First-principles data

Crystal	Space group	Case	Theory	Remark	Result	expt.
TiAl4	R-3m, #166	(11-20) surface plane, 8.8 Å thick film	PW91	-	electronic DOS in a window of about ±0.2 eV centered on the Fermi energy 0.718 states/eV per atom	-
Cu2FeGeS4	Fmm2	-	rSCAN	-	calculated maximum gap around the Fermi energy 0.606 eV; calculated gap between the highest occupied and lowest unoccupied levels 0.606 eV	-
Sb2Te3	R-3m	neutral Te vacancy (6-fold site), 35-atom cell	PBE+D3(BJ)	-	mean outward displacement of first-shell atoms from the defect site -0.155 Å; maximum host-atom displacement Δr_max 0.188 Å	-
wulfenite (PbMoO4)	-	-	GGA-PBEsol	-	E_f -1.8 eV per atom	formation enthalpy = -1051.9 kJ/mol (wulfenite, 298.15 K)
CdZnSSe	Pmm2, #25	chlorine replacing sulfur (Cl_S), substitution level 1/8	GGA-PBEsol	-	a 4.056 Å; lattice parameter b 4.076 Å; c 5.815 Å; average bond length at the dopant site (4 nearest neighbors) 2.692 Å; relative change in mean atomic volume 2.217 %	-
InCu3O2	R-3m, #166	(0001) surface plane, 6.5 Å thick film	RPBE	-	ionization potential 4.5 eV	-
YGa2	P6/mmm, #191	neutral gallium-on-yttrium antisite defect (Ga_Y), Ga-rich limit, 24-atom supercell	PET-MAD-S 1.6 (machine-learned potential)	-	formation energy E_f 1.1 eV	-
ordered Sc0.5In0.5N	C2/m, #12	-	GGA-PBE	-	calculated min. direct gap 2.357 eV	-
rock-salt NaBr	Fm-3m, #225	-	GGA-PBEsol	-	shear modulus (VRH average) 12.50 GPa; E_VRH 31.57 GPa; C11 47.12 GPa; C12 9.76 GPa; C44 9.50 GPa; polycrystalline Poisson's ratio ν (Hill average) 0.263	shear modulus = 11.4 GPa, Young's modulus = 29 GPa, C11 = 38.7 GPa (rock-salt, single crystal, 293 K), C12 = 9.7 GPa (rock-salt, single crystal, 293 K), C44 = 9.98 GPa (cubic, single crystal, 300 K), Poisson's ratio = 0.26 (cubic, 293 K, polycrystal average from single-crystal data)
LaOBiSe2	-	nanosheet	GGA-PBE	-	average nearest-neighbor distance 2.616 Å; out-of-plane distance between the outermost atoms 12.13 Å; a 4.125 Å; average distance from Se to the nearest atom 2.816 Å	-
Y2SiGeO7	Cm, #8	-	MACE-MPA-0+D3(BJ) (machine-learned potential)	-	cell volume per atom 14 A^3/atom	-
GaAlNP	P3m1, #156	-	GGA-PBE	-	cell volume per atom 16 A^3/atom	-
SnSb2S2Te2	R-3m	neutral Sn-on-Te antisite, 28-atom cell	r2SCAN+rVV10	-	electronic DOS in a window of about ±0.4 eV centered on the Fermi energy 0.354 states/eV per atom	-
ReRu3	P6_3/mmc, #194	(0001) surface plane, 8.7 Å thick film	GGA-PBEsol	doubtful: it includes the strain energy of another functional's geometry	E_surf 3.1 J/m^2	-
MgTe	Fm-3m	(001) surface, 11.9 Å film	r²SCAN	-	average nearest-neighbor distance 2.874 Å; slab thickness d between the centres of the outermost atoms 9.239 Å; minimum interatomic distance 2.820 Å	-
Li2TaNbO6	R-3, #148	tin replacing tantalum (Sn_Ta), substitution level 1/4	GGA-PBE	doubtful	substitutional energy 6.7 eV	-
Y3In3AlGaN8	Cm, #8	-	GGA-PBEsol	doubtful: it includes the strain energy of another functional's geometry	E_f -0.7 eV per atom	-
ordered WS0.5Se1.5	Pmn2_1, #31	nanosheet, 2-layer slab	r2SCAN+D3(BJ)	doubtful	ionization potential 5.5 eV	-
δ-AuSn	-	(10-10) surface plane, 3.8 Å thick film	r²SCAN	doubtful: it includes the strain energy of another functional's geometry	E_surf 0.5 J/m^2	-
Ga2AlP3	P3m1, #156	(11-20) surface plane, 3.9 Å thick film	GGA-PBEsol	-	calculated VBM–CBM gap 1.9 eV	-
HfSnO4	I4_1/amd, #141	(110) surface plane, 9.6 Å thick film	r²SCAN	-	calculated VBM–CBM gap 2.6 eV	-
LiH	R-3m, #166	neutral hydrogen vacancy defect (v_H), -2.4% biaxial (111) strain, 54-atom supercell, H-rich conditions	LDA	doubtful: it includes the strain energy of another functional's geometry	formation energy E_f 1.8 eV	-
WMoTe4	Cm	-	PBE0@PBE	-	calculated min. direct gap 2.034 eV	-
Fe2P-type Pt2Ge	-	(10-10) surface plane, 5.9 Å thick film	GGA-PBE	-	average nearest-neighbor distance 2.478 Å; slab thickness d between the centres of the outermost atoms 4.131 Å; minimum interatomic distance 2.462 Å	-
Hf5ZrN6	C2/m	O substituting for N (site 2 of 2), 16.7% O	GGA-PBEsol	-	electronic DOS in a window of about ±0.4 eV centered on the Fermi energy 0.326 states/eV per atom	-
SC16 GaAs	Pa-3	(001) surface, 10.6 Å film	GGA-PBE	-	E_surf 0.4 J/m^2	GaAs (F-43m): surface energy = 0.73 J/m² (single crystal, (110) face, indentation bend fracture)
CsKCd2Cl6	Fm-3m, #225	-	MACE-MPA-0 (machine-learned potential)	-	shear modulus (VRH average) 11.75 GPa; E_VRH 30.66 GPa; highest zone-center phonon frequency of the computed cell 269.5 cm-1; polycrystalline Poisson's ratio ν (Hill average) 0.305; aggregate compressional wave velocity VP 3.517 km s⁻¹; aggregate shear-wave velocity VS 1.863 km s⁻¹	-
Mo2SSe3	Cm	sheet, 2 layers	PBE+D3(BJ)	-	calculated min. direct gap 1.325 eV	-
ZrP2	Pnma	-	GGA-PBEsol	-	a 6.418 Å; lattice parameter b 3.476 Å; c 8.723 Å; ρ_calc 5.228 g/cm³; average nearest-neighbor distance 2.579 Å; minimum interatomic distance 2.365 Å	a = 6.505, b = 3.517, c = 8.757 Å (diffraction, on the paper's own axes), density = 5.098 g/cm³ (X-ray)
TaRuN	P4/nmm, #129	-	MS2	-	electronic DOS in a window of about ±0.4 eV centered on the Fermi energy 0.544 states/eV per atom	-
TaVO5	Pnma	W substituting for V, 1 in 4	WC	doubtful	cell spin magnetic moment 0.494 Bohr magnetons; largest atomic spin magnetic moment 0.165 Bohr magnetons	-
SrMnCoAs2	I-4m2	Ni substituting for Mn, 1 in 5	vdW-DF	doubtful: it includes the strain energy of another functional's geometry	substitutional energy -0.4 eV	-